With G0W0 with spin-orbit coupling, we obtain for AgGaGeSe4 (space group I-4) a calculated energy gap of 2.30 eV. Experimentally, Ag0.5Ga0.5Ge0.5Se2 (alloy, I-42d) has a band gap of 2.01 eV (UV-Vis diffuse reflectance). Calculations on Zr(SeO4)2 (space group Pnma) with hybrid DFT (HSE06) yield a calculated energy gap of 4.88 eV. With hybrid DFT (HSE06), we obtain for Ba3Zr2S7 (space group I4/mmm) a calculated energy gap of 1.27 eV. In experiments on Ba3Zr2S7 (P42/mnm), the band gap is 1.28 eV (single crystal, 295 K, photoluminescence peak). With hybrid DFT (HSE06), we obtain for Sr3Al2P4 (space group C2/c) a calculated energy gap of 1.97 eV. Calculations on calcium thiogallate (CaGa2S4) (space group Cccm) with hybrid DFT (HSE06) yield a calculated energy gap of 3.79 eV. As measured, CaGa2S4 (orthorhombic, Fddd) has a band gap of 4.2 eV. Calculations on SmSbO4 (space group P21/c) with r2SCANh (remark: 4f levels left out) yield a calculated energy gap of 4.21 eV. Calculations on lanthanum oxysulfate (La2O2(SO4)) (space group C2/c) with HSE06 with spin-orbit coupling yield a calculated energy gap of 6.81 eV. In the lab, it shows a band gap of 5.3 eV (monoclinic). Calculations on TlTi3Te6 (space group P-3m1) with DFT (r2SCAN) yield a calculated energy gap of 0.00 eV. With hybrid DFT (HSE06), we obtain for SnSb2Te3 (space group P-3m1) a calculated energy gap of 0.00 eV. With G0W0 with spin-orbit coupling, we obtain for Mg2CdTeSe2 (space group Cmc21) a calculated energy gap of 3.28 eV. With HSEsol, we obtain for GaGeBr (space group Cmcm) a calculated energy gap of 0.94 eV. Calculations on Li2HgGeO4 (space group Pmn21) with hybrid DFT (HSE06) yield a calculated energy gap of 2.89 eV. With DFT (r2SCAN), we obtain for Pr12Ni6Ge (space group Im-3) (remark: 4f levels left out) a calculated energy gap of 0.00 eV. Calculations on La2ZrO5 (space group Pnma) with hybrid DFT (HSE06) yield a calculated energy gap of 5.60 eV. Calculations on ZnMnSnO4 (space group P4122) with DFT (r2SCAN) yield a calculated energy gap of 1.21 eV. Calculations on AgIn3As2Te2 (space group P-4m2) (start: HSE06) with GW (G₀W₀@HSE06) yield a calculated energy gap of 0.65 eV. Calculations on PtAg7 (space group Fm-3m) with DFT (r2SCAN) yield a calculated energy gap of 0.00 eV. Calculations on AgZnMn4Se8 (space group F-43m) with hybrid DFT (HSE06) yield a calculated energy gap of 0.00 eV. Calculations on PbSe2 (space group Fd-3m) (start: HSE06) with GW (G₀W₀@HSE06) yield a calculated energy gap of 0.31 eV. With DD-r2SCANH with spin-orbit coupling, we obtain for Ca2ScTaO6 (space group P21/c) a calculated energy gap of 6.35 eV. With hybrid DFT (HSE06), we obtain for CaSi2O5 (space group Pbam) a calculated energy gap of 7.30 eV. With r2SCAN+rVV10, we obtain for LiBe2GaSe4 (space group I-42m) a calculated energy gap of 2.91 eV. With DFT (r2SCAN), we obtain for InAlS3 (space group P61) a calculated energy gap of 2.90 eV. Calculations on Ga3AlN4 (space group Pm) with G0W0 with spin-orbit coupling yield a calculated energy gap of 4.13 eV. As measured, Al0.25Ga0.75N (alloy) has an optical gap of 4.2 eV (film, nanostructure, 10 K, approximate absorption edge, waveguide layer in GaN quantum dot heterostructure, photoluminescence excitation).